Simulation summary

At the r²SCAN level, Li4Ni3Zn3 (R3m) shows a ρ of 5.49 g/cm³, a ΔE vs. competing phases of 39 meV per atom, an atomisation energy per atom of 2.59 eV/atom and a DOS at EF of 0.39 per eV per atom.

At the r²SCAN level, CuSi2P2 (Cm) shows a calculated bandgap energy of 0.0 eV.

At the HSE06 level, BiAsSe3 (R3m) shows a calculated min. direct gap of 0.77 eV.

At the r²SCAN level, ScTiCN (R3m) shows a line resistivity at 8 nm linewidth and 300 K (square cross-section, r2SCAN) of 94.5 uOhm cm.

According to r²SCAN+rVV10, tungsten oxytribromide (WOBr3) (Immm) has a ρ of 5.78 g/cm³, a ΔE vs. competing phases of -11 meV per atom and an atomisation energy per atom of 4.22 eV/atom. When WOBr3 (phase not stated) is measured, the density is 5.87 g/cm³.

At the r²SCAN+rVV10 level, Cs2TiOF4 (P4/nmm) shows an E_f of -3.4 eV/atom.

According to r²SCAN, Nb4CuSn2B (I4/mcm) has an atomic volume of 17 Å³ per atom.

At the r²SCAN+rVV10 level, Cs2ThCl6 (Fm-3m) shows an atomic volume of 33 Å³ per atom. In the lab, Cs2ThCl6 (P-3m1) shows a volume of 33.68 Å³/atom (diffraction).

At the r²SCAN level, TiRu3B (Pm-3m) shows an inverse absorption coefficient α⁻¹ at 30.4 nm from time-dependent density functional theory of 10.9 nm, an inverse absorption coefficient α⁻¹ at 58.4 nm from time-dependent density functional theory of 5.7 nm, a 30.4 nm reflectivity calculated with time-dependent DFT of 1.26 % and a 58.4 nm reflectivity calculated with time-dependent DFT of 26.1 %.

At the a learned potential, which relaxed it where DFT didn't level, YCuGe (P4/nmm) shows a volume after relaxation with a machine-learning potential only of 18.69 Å³ per atom, an E_form (relaxed and evaluated with an ML potential) of -0.729 eV/atom and an energy above the convex hull after relaxation with a machine-learned potential alone of 34 meV per atom.

According to r²SCAN, HfZrO4 (I-4m2) has a hydrostatic piezoelectric coefficient dh of 0.0 pC/N, a max. piezoelectric shear coefficient d_shear of 2.4 pC/N and a maximum thickness-shear mode (TSM) coupling k² of 0.1 %.

According to r²SCAN, Tl2Cu2TiS4 (P42/mcm) has a net magnetic moment μ of 0.0 μB/atom.

At the HSE06 level, CsAgMoO4 (I-4) shows a calculated min. direct gap of 4.03 eV.

At the PBEsol, from the optical spectrum level, Cs4HgC16 (P-3m1) (wavelength: 633, thickness: 10) shows a ħω_p (Drude) of 2.73 eV.

According to HSE06, Cs2ZrO3 (Cmcm) has an E_f of -2.5 eV/atom.

According to r²SCAN, KNa2BeF5 (I4/mcm) has a net magnetic moment μ of 0.0 μB/atom.

At the r²SCAN level, La2Cu2Cl (P-6m2) shows a net magnetic moment μ of 0.0 μB/atom.

At the r²SCAN+rVV10 level, KSn2Br5 (I4/mcm) shows an atomic volume of 31 Å³ per atom.

According to r²SCAN, PbPtSe (P3121) has a ρ of 11.29 g/cm³, an atomisation energy per atom of 4.13 eV/atom and a DOS at EF of 0.318 per eV per atom.

At the TASK level, 2H beta-copper(I) thiocyanate shows a calculated direct–fundamental bandgap difference (TASK) of 0.86 eV.

At the r²SCAN, from the optical spectrum level, YScSe2 (P-3m1) shows a ħω_p (Drude) of 3.59 eV.

At the r²SCAN+rVV10 level, α-GeTe (R3m) shows a ρ of 6.12 g/cm³, a ΔE vs. competing phases of 24 meV per atom and an atomisation energy per atom of 3.33 eV/atom. Experiment gives it a density of 6.14 g/cm³ and a cohesive energy of 589 kJ/mol, or 3.05 eV per atom (heats of formation).

At the r²SCAN level, KFeZnAs2 (I-4m2) shows an electron DOS mass of 1.14 mₑ, an electron effective mass in the lightest direction of 1.13 mₑ, a m*e along the heaviest axis of 1.56 mₑ, a splitting between the lowest and next conduction bands at the conduction band minimum of 0.27 eV, a density of states effective mass of holes mdh of 0.50 mₑ and a hole effective mass in the lightest direction of 0.38 mₑ.

According to r²SCAN+D4, VNICl3 (P-1) has an electric field gradient Vzz at the I site of 153.61 10²¹ V/m², a ηQ(I) of 0.01 and a highest ¹²⁷I NQR frequency of 766.6 MHz.